formula & space group & system & functional & remark & result & observed \\
\hline
Ta$_{2}$VO$_{6}$ & P4$_{2}$/mnm, No. 136 & O-site S (site 2 of 2), sublattice concentration 1/24 & r²SCAN & not the ground state & computed widest gap near the Fermi level 0.353 eV; computed gap between filled and empty levels 0.353 eV & - \\
In$_{3}$Se$_{4}$ & R$\bar{3}$m, No. 166 & atomically thin sheet, thickness 1 layer & HISS & - & density of states within about 0.2 eV of the Fermi level 0.137 states/eV per atom & - \\
LaOBr & P4/nmm, No. 129 & (100) slab, 12.3 Å thin film & GGA-PBEsol & - & electron affinity 1.79 eV & - \\
Ca5Al4 & C2/m & neutral Al vacancy (next to 1 Al), 36-atom cell & HSE & - & density of states within about 0.4 eV of the Fermi level 0.530 states/eV per atom & - \\
Ta5Fe & P4/mmm & (110) surface, 4.5 Å film & GGA-PBEsol & - & work function 4.49 eV & - \\
KNaMoO$_{2}$F$_{4}$ & P4/nmm, No. 129 & (100) slab, 12.0 Å thin film & HSE & doubtful: the cells may differ in a second way, such as a distortion that only some of them made, so their differences needn't come from the stated change & computed smallest direct gap 4.624 eV & - \\
HfNbTi2C4 & Cm & (010) surface, 7.8 Å film & HSE & - & work function 3.81 eV & - \\
Sr$_{3}$Ca$_{4}$ & I4/mmm, No. 139 & - & r²SCAN & - & lattice constant a 4.659 Å; lattice constant c 31.37 Å; density 2.064 g/cm³; mean distance to the nearest neighbour 3.917 Å; shortest distance between two atoms 3.848 Å & - \\
HfZr$_{3}$P$_{4}$ & P3m1, No. 156 & neutral Zr-site vacancy (site 3 of 3), supercell size: 32 atoms, reference: pure elements & PET-MAD-S 1.6 (machine-learned potential) & - & formation energy 3.57 eV & - \\
alpha-PbO2-type GeO$_{2}$ & - & - & MACE-MPA-0 (machine-learned potential) & - & volume 9.6 Å³ per atom & GeO2 (P42/mnm): volume = 9.23 Å³/atom (diffraction) \\
Ra2Si & Fm-3m & (110) surface, 11.4 Å film & HSE & - & computed smallest direct gap 0.311 eV & - \\
CoPt$_{4}$Pd & P4/mmm, No. 123 & - & GGA-PBEsol & - & volume 14.2 Å³ per atom & - \\
La2Ag3CuSn4 & P-4m2 & neutral Sn vacancy (site 3 of 3), 30-atom cell & r²SCAN & - & density of states within about 0.4 eV of the Fermi level 0.403 states/eV per atom & - \\
CuAl$_{7}$ & P1, No. 1 & neutral Al-site vacancy (next to 11 Al and 1 Cu), periodic cell with 32 atoms & r²SCAN & - & mean outward shift of the defect site's first shell of neighbours -0.041 Å; largest shift of a host atom 0.133 Å & - \\
Ga$_{2}$SeS & R3m, No. 160 & atomically thin sheet, 2 monolayers & rev-vdW-DF2 & - & computed band gap 1.59 eV & - \\
MoCu$_{3}$Se$_{4}$ & P$\bar{4}$3m, No. 215 & neutral Se-site vacancy, supercell size: 32 atoms, reference: pure elements & vdW-DF-cx & doubtful: it includes the strain energy of another functional's geometry & formation energy 2.82 eV & - \\